EAM (force field) gives L10 CoNi a cell volume per atom of 12.0 Å^3/atom.
PET-OMAD-S (machine-learned potential) gives Bi4ZnCdS8 [I-4] a cell volume per atom of 25.6 Å^3/atom.
PET-OMat-S (machine-learned potential) gives Na6ZnS4 [P63mc] a cell volume per atom of 22.0 Å^3/atom.
PBEsol predicts that InGa2N3 [Cm] has a cell volume per atom of 12.7 Å^3/atom.
EAM (force field) gives AgPb3 [Fm-3m] a cell volume per atom of 27.0 Å^3/atom.
PET-OMat-S (machine-learned potential) gives antifluorite Be2B a cell volume per atom of 8.0 Å^3/atom. In experiments on it, the volume is 8.49 Å³/atom (diffraction).
r2SCAN predicts that stishovite (SiO2) has a cell volume per atom of 7.8 Å^3/atom. Experiment gives it a volume of 7.76 Å³/atom (diffraction).
PBE gives Ca2ScRuO6 [R-3] a cell volume per atom of 12.3 Å^3/atom.
PBEsol predicts that L12 Pt3Cd has a cell volume per atom of 15.8 Å^3/atom.
PET-OMAD-S+D3(BJ) (machine-learned potential) gives CsRbSe [P4/nmm] a cell volume per atom of 41.9 Å^3/atom.
PET-OMat-S (machine-learned potential) gives NiCuIn [P3m1] a cell volume per atom of 14.4 Å^3/atom.
PET-OMAD-S (machine-learned potential) gives Cu2CdSnTe2S2 [Fmm2] a cell volume per atom of 24.8 Å^3/atom.
MACE-MPA-0 (machine-learned potential) gives BaSrZrTiO6 [F-43m] a cell volume per atom of 13.8 Å^3/atom.
PBE predicts that BaCo2As2O8 [R-3] has a cell volume per atom of 13.6 Å^3/atom. When it is measured, the volume is 13.08 Å³/atom (293 K, diffraction).
PBEsol predicts that Pt has a cell volume per atom of 15.0 Å^3/atom. Experimentally, it has a volume of 15.09 Å³/atom (diffraction).
PBEsol gives CuSe [F-43m] a cell volume per atom of 19.7 Å^3/atom. Measurements on CuSe (P63/mmc) find a volume of 19.31 Å³/atom (diffraction).
MACE-MPA-0 (machine-learned potential) predicts that Zn2Cd2S3Se [Amm2] has a cell volume per atom of 23.9 Å^3/atom.
PBE+D3(BJ) gives Sb8TeSe4S7 [Pm] a cell volume per atom of 25.2 Å^3/atom.
GFN1-xTB (tight binding) gives AlIn2GaP4 [P-42m] a cell volume per atom of 23.9 Å^3/atom.
PBEsol gives Li2TaNbO6 [R3] a cell volume per atom of 10.5 Å^3/atom.
PBE predicts that MgCd2Zn2CoO6 [Cm] has a cell volume per atom of 13.6 Å^3/atom.
PBE gives MnCoIn2 [P4/mmm] a cell volume per atom of 16.6 Å^3/atom.
PBE predicts that TaVO5 [Pmn21] has a cell volume per atom of 13.2 Å^3/atom. Experiment gives TaVO5 (Pnma) a volume of 16.19 Å³/atom (diffraction).
PBE predicts that monoclinic Ga2O3 has a cell volume per atom of 11.0 Å^3/atom. When Ga2O3 (C2/m) is measured, the volume is 10.44 Å³/atom (273 K, diffraction).
PW91 gives Be [P63/mmc] a cell volume per atom of 7.9 Å^3/atom. In experiments on it, the volume is 8.11 Å³/atom (diffraction).
PBE+D4 predicts that As2SeS2 [Cm] has a cell volume per atom of 21.3 Å^3/atom.
GFN1-xTB (tight binding) predicts that SnGe3 [P3m1] has a cell volume per atom of 26.1 Å^3/atom.
PBE predicts that LiAg [P4/mmm] has a cell volume per atom of 16.0 Å^3/atom. Experimentally, LiAg (Pm-3m) has a volume of 15.90 Å³/atom (diffraction).
MACE-MPA-0+D3(BJ) (machine-learned potential) predicts that NaLiCa2H2Si2O8 [P1] has a cell volume per atom of 11.3 Å^3/atom.
r²SCAN+D3(BJ) predicts that Bi2Sb2SeTe5 [C2/m] has a cell volume per atom of 33.0 Å^3/atom.
r2SCAN gives FeB2 [Pnma] a cell volume per atom of 7.1 Å^3/atom. When FeB2 (P6/mmm) is measured, the volume is 8.12 Å³/atom (diffraction).
MACE-MPA-0+D3(BJ) (machine-learned potential) gives 3R-InSe a cell volume per atom of 30.2 Å^3/atom.